DFT results

A15 Mo3Al (Pm-3n); revPBE; atomic volume 15 Å³ per atom
skutterudite CoSb₃; r2SCAN+D3; atomic volume 23 Å³ per atom; vs observed: volume 23.69 Å³/atom (diffraction)
antifluorite Li₂Te; vdW-DF-cx; atomic volume 23 Å³ per atom; vs observed: volume 22.93 Å³/atom (diffraction)
antifluorite Li₂O; vdW-DF-cx; atomic volume 8 Å³ per atom; vs observed: volume 8.19 Å³/atom (diffraction)
YbTe (Fm-3m); vdW-DF-cx; atomic volume 30 Å³ per atom; vs observed: volume 32.31 Å³/atom (diffraction)
corundum-type Ti₂O₃ (R3̄c); PET-OMATPES (a learned potential that was trained on r2SCAN), at its own relaxed structure and not DFT's; atomic volume 10 Å³ per atom; vs observed: volume 10.53 Å³/atom (diffraction)
FeCuSe₂ (P4̄2m); revPBE+D3 (remark: D3 may have made this false); atomic volume 19 Å³ per atom; vs observed: FeCuSe2 (P-42c): volume 21.12 Å³/atom (diffraction)
pyrite-type ZnS₂; LAK; atomic volume 18 Å³ per atom
AuBe5-type ZrNi5 (F-43m); DFT-PBEsol; atomic volume 12 Å³ per atom
pyrite-type NiSe₂ (Pa3̄); PBE0; atomic volume 19 Å³ per atom; vs observed: volume 17.67 Å³/atom (diffraction)
SnSr₂S₃F₂ (Pnma); SCAN; atomic volume 21 Å³ per atom; vs observed: volume 20.79 Å³/atom (diffraction)
PdI₂O₆ (Pbca); r2SCAN+rVV10; atomic volume 14 Å³ per atom; vs observed: volume 14.76 Å³/atom (293 K, diffraction)
Mg₂Si (Fm3̄m); r2SCAN0; atomic volume 21 Å³ per atom; vs observed: volume 21.34 Å³/atom (diffraction)
CeNiC2 (Amm2); DFT-HSE06; atomic volume 13 Å³ per atom
demicheleite-(Br) (BiSBr) (Pnma); rev-vdW-DF2; atomic volume 27 Å³ per atom; vs observed: volume 26.00 Å³/atom (diffraction)
Be4B (P4/nmm); B3LYP; atomic volume 8 Å³ per atom; vs observed: volume 8.00 Å³/atom (diffraction)
D024 HfPd3 (P63/mmc); MS2; atomic volume 15 Å³ per atom; vs observed: volume 15.57 Å³/atom (diffraction)
CrS (C2/c); DFT-r2SCAN; atomic volume 17 Å³ per atom; vs observed: CrS (P63/mmc): volume 14.81 Å³/atom (diffraction)
CsSbSe₂ (P2₁/c); BLYP; atomic volume 44 Å³ per atom; vs observed: volume 35.65 Å³/atom (diffraction)
Au₃Hf (Pmmn); optB88-vdW; atomic volume 18 Å³ per atom
NiLa₃ (Pnma); vdW-DF2; atomic volume 34 Å³ per atom
Heusler SnMnRh₂ (Fm3̄m); rVV10; atomic volume 16 Å³ per atom; vs observed: volume 15.27 Å³/atom (diffraction)
Ba₄Ge₃S₉Cl₂ (P6₃); DFT-HSE06; atomic volume 29 Å³ per atom; vs observed: volume 27.96 Å³/atom (293 K, diffraction)
Bi6Cu3S10I (Pnma); B3LYP (remark: it relaxed far from the starting structure); atomic volume 27 Å³ per atom; vs observed: volume 23.98 Å³/atom (296 K, diffraction)
RhSi (P2₁/c); PET-MAD (a learned potential that was trained on r2SCAN), at its own relaxed structure and not DFT's; atomic volume 13 Å³ per atom; vs observed: volume 13.04 Å³/atom (diffraction)
MoPt2-type Pt₂V (Immm); vdW-DF3-opt2; atomic volume 14 Å³ per atom; vs observed: volume 14.39 Å³/atom (diffraction)
B2 ScRh (Pm-3m); r2SCAN0; atomic volume 16 Å³ per atom; vs observed: volume 16.45 Å³/atom (diffraction)
MgCr2O4 (Cmcm); revPBE; atomic volume 10 Å³ per atom; vs observed: MgCr2O4 (Fd-3m): volume 10.32 Å³/atom (293 K, diffraction)
H₄B₂O₄ (P2₁/c); DFT-PBE (remark: it relaxed far from the starting structure); atomic volume 11 Å³ per atom; vs observed: volume 8.98 Å³/atom (273 K, diffraction)
CuV2S4 (Fd-3m); B3LYP; atomic volume 18 Å³ per atom
TbB₄ (P4/mbm); DFT-PBEsol; atomic volume 10 Å³ per atom; vs observed: volume 10.22 Å³/atom (diffraction)
monoclinic NaSbS₂; revPBE+D3; atomic volume 22 Å³ per atom; vs observed: NaSbS2 (P-1): volume 23.95 Å³/atom (diffraction)